Computed values

Task: estimate the BEEF-vdW result for a V_Ni[0] center (site 2 of 3) in SrLa2Ni9 [#166] (36-atom supercell, referenced to the pure elements) (remark: doubtful: it includes the strain energy of another functional's geometry).
Answer: energy of formation 0.39 eV

Q: What does OFR2 give for a La_Ag[0] center in SrLa2Ag2Al7 [#12] (supercell size: 36 atoms)?
A: The DOS near EF (about ±0.4 eV) is 0.451 states/eV per atom.

Q: What does GGA-PBEsol give for a Cu_Au center (6-fold site) in Au7ZnIn2Sb2 [#69] (1/14 substitution) (remark: doubtful: it relaxed to a cell whose proportions differ from the given one's by over 8%)?
A: The DOS near EF (about ±0.4 eV) is 0.363 states/eV per atom.

Q: What does PET-MAD-S 1.6 (machine-learned potential) give for the (110) surface of Ra2PbTeO6 [Fm-3m] (9.2 Å film)?
A: The surface energy σ is 0.84 J/m2.

Q: What does HSE give for the Ta2RuPt(001) surface [#12] (4.8 Å thin film) (remark: doubtful: it includes the strain energy of another functional's geometry)?
A: The surface energy σ is 2.28 J/m2.

Task: estimate the GGA-PBEsol result for an Ag_Ti center in Ti2TaNbCo12 [#123] (1/4 substitution).
Answer: substitutional energy 3.88 eV

Task: estimate the r²SCAN result for Ag6GeSO8 [I41/amd].
Answer: formation energy per atom -0.89 eV/atom

Task: estimate the r²SCAN result for Ni4CuAg2 [#63].
Answer: DOS near EF (about ±0.4 eV) 0.860 states/eV per atom, spin polarization near EF -66.49 %, maximum site-projected spin moment 0.738 Bohr magnetons and ΔH_mix relative to Ni4Cu3 (I4/mmm) and Ni4Ag3 (I4/mmm) 40.73 meV atom⁻¹

Task: estimate the GGA-PBEsol result for the (10-10) surface of MgScGa [P63/mmc] (4.1 Å film).
Answer: DOS near EF (about ±0.2 eV) 1.227 states/eV per atom

Q: What does PBEsol+SOC give for an As_S center in a sheet of YZnPS (1/8 substitution) (remark: doubtful: the moment doesn't fit the electron count, so bands are partly filled on this k-mesh)?
A: The total magnetization of the cell is 0.796 Bohr magnetons, the maximum site-projected spin moment is 0.189 Bohr magnetons and the highest atom-resolved orbital moment mL in absolute value is 0.004 Bohr magnetons.

Q: What does HSE give for the SrAuAs(11-20) surface [#187] (4.4 Å thin film)?
A: The calculated band gap Eg is 0.98 eV.

Q: What does HSE give for the Fe3Al2(010) surface [#43] (12.3 Å thin film)?
A: The calculated band gap Eg is 0.00 eV.

Q: What does GGA-PBEsol give for a (100) film of Sr2Pd2Bi3 (with a thickness of about 11 Å, orientation given in the ordered crystal's own axes)?
A: The unit-cell parameter a is 4.486 Å, the b-axis lattice constant is 7.930 Å, the mean nearest-neighbour (NN) spacing is 2.840 Å and the thickness between the outermost atoms is 8.439 Å.

Task: estimate the r2SCAN+D3(BJ)-ATM result for a C_S center in Ag4TeO4S [#198] (1/4 substitution) (remark: doubtful: the moment doesn't fit the electron count, so bands are partly filled on this k-mesh).
Answer: calculated largest energy gap near the Fermi level 0.815 eV and calculated highest occupied to lowest unoccupied eigenvalue gap 0.000 eV

Task: estimate the r2SCAN+D3(BJ) result for SnPt3Se8 [#164].
Answer: unit-cell parameter a 3.748 Å and c-axis length 22.00 Å

Q: What does GAM give for the HfCoGe2(100) surface [#129] (11.3 Å thin film)?
A: The calculated band gap Eg is 0.00 eV.

Q: What does GGA-PBEsol give for Mn substituting for Cu (next to 10 Cu and 2 In) in Cu7In [Fm-3m] (1 in 28)?
A: The DOS near EF (about ±0.4 eV) is 0.316 states/eV per atom, the spin polarization near EF is -10.23 %, the total magnetization of the cell is 3.672 Bohr magnetons and the maximum site-projected spin moment is 3.467 Bohr magnetons.

Task: estimate the GGA-PBEsol result for an Al_Zn center in Pd8AuZn2 [#71] (1/6 substitution).
Answer: unit-cell parameter a 4.042 Å, b-axis lattice constant 6.833 Å, c-axis length 11.89 Å, avg. dopant–NN distance (10 neighbors) 2.602 Å and volume change per atom -0.001 %

Q: What does r²SCAN give for RuBiPb [#43]?
A: The DOS near EF (about ±0.4 eV) is 0.664 states/eV per atom, the GH is 36.70 GPa, the E_VRH is 95.49 GPa, the Poisson's ratio (Voigt–Reuss–Hill average) is 0.301, the longitudinal sound velocity vl (polycrystalline) is 3.315 km s⁻¹ and the isotropic aggregate VS is 1.768 km s⁻¹.

Q: What does GGA-PBEsol give for the Y2Pt(001) surface [#62] (4.4 Å thin film)?
A: The surface energy σ is 0.86 J/m2.

Q: What does GGA-PBEsol give for the CdZn2Se3(010) surface [#9] (6.1 Å thin film)?
A: The surface energy σ is 0.41 J/m2.

Q: What does HISS give for the (11-20) surface of HfTa3C2As2 [P3m1] (8.3 Å film) (remark: doubtful: it includes the strain energy of another functional's geometry)?
A: The surface energy σ is 2.63 J/m2.

Q: What does vdW-DF2 give for ScFeRuCP [#36] (remark: doubtful: it includes the strain energy of another functional's geometry)?
A: The ΔH_mix relative to ScFe2CP (Cmcm) and ScRu2CP (Cmcm) is 15.69 meV atom⁻¹.

Q: What does r2SCAN+D3(BJ) give for Ga substituting for Si in SiTe2 [C2/c] (1 in 12)?
A: The unit-cell parameter a is 11.39 Å, the b-axis lattice constant is 6.820 Å, the c-axis length is 6.457 Å, the avg. dopant–NN distance (4 neighbors) is 2.623 Å and the volume change per atom is -0.932 %.

Q: What does OFR2 give for a Mo_Mg center in MgCN2 (magnesium cyanamide) [#166] (1/13 substitution)?
A: The total magnetization of the cell is 2.001 Bohr magnetons and the maximum site-projected spin moment is 1.701 Bohr magnetons.

Task: estimate the HSE06+D3(BJ) result for a sheet of CuSe2Cl [#14] (3-layer stack).
Answer: calculated band gap Eg 1.59 eV
Experimentally, bulk CuSe2Cl (P21/c) has a band gap of 1.45 eV.

Task: estimate the HSE result for Fe2Ga2S5 [#194] (remark: not the ground state; doubtful: it includes the strain energy of another functional's geometry).
Answer: formation energy per atom -0.77 eV/atom

Task: estimate the HSE result for the CaY4Pt5(101) surface [#123] (13.5 Å thin film) (remark: doubtful: it includes the strain energy of another functional's geometry).
Answer: surface energy σ 1.49 J/m2

Task: estimate the GGA-PBEsol result for a Mn_Hf center (site 3 of 3) in Hf5TiC6 [#164] (1/20 substitution).
Answer: DOS near EF (about ±0.4 eV) 0.168 states/eV per atom, spin polarization near EF 2.30 %, total magnetization of the cell 2.699 Bohr magnetons and maximum site-projected spin moment 2.431 Bohr magnetons

Task: estimate the r²SCAN result for a Se_S[0] center (site 3 of 5) in CdZn5S5Se [#8] (36-atom supercell, referenced to the pure elements).
Answer: energy of formation 0.29 eV

Task: estimate the PET-OMat-S (machine-learned potential) result for TaAg2 [#191].
Answer: average volume per atom 17.4 Å³/atom

Task: estimate the HSE result for the (100) surface of Ta2WB2 [P4/mbm] (18.2 Å film) (remark: doubtful: it includes the strain energy of another functional's geometry).
Answer: surface energy σ 4.12 J/m2